Computed values

rock-salt TiN in Fm-3m | MS2 | cell volume per atom 9.5 A^3/atom [experiment: volume 9.51 Å³/atom (diffraction)]
TaGe2 in I4/mmm, at 9 GPa | DFT-PBE | cell volume per atom 16.9 A^3/atom [experiment: TaGe2 (P6222) at ambient pressure: volume 15.79 Å³/atom (diffraction)]